rhombohedral Zn2N (R-3m) | LDA (VWN) | mean density of states in a window of roughly ±0.2 eV centred on E_F 0.279 states/eV per atom | average electron speed at the Fermi level 6.854 10⁵ m/s
3R-AgNiO2 (R-3m), ε = -2.4% along [11-20], all other strain components zero | PBE | mean density of states in a window of roughly ±0.2 eV centred on E_F 0.521 states/eV per atom | average electron speed at the Fermi level 2.324 10⁵ m/s | spin polarization near the Fermi level 73.50 % | maximum atom-resolved spin moment 0.710 Bohr magnetons | energy relative to the unstrained structure 4.075 meV per atom | uniaxial stress (tension positive) -4.745 GPa [measured: unstrained AgNiO2 (2H delafossite, charge-ordered tripled cell, P6322): ordered moment 1.552 μB (for Ni, 4 K, neutron powder diffraction)]
trigonal WTaSe3Te (P3m1) | TPSS | mean density of states in a window of roughly ±0.2 eV centred on E_F 0.644 states/eV per atom
monoclinic IrCu2Al6 (P2/m) | r2SCAN+rVV10 | mean density of states in a window of roughly ±0.2 eV centred on E_F 0.312 states/eV per atom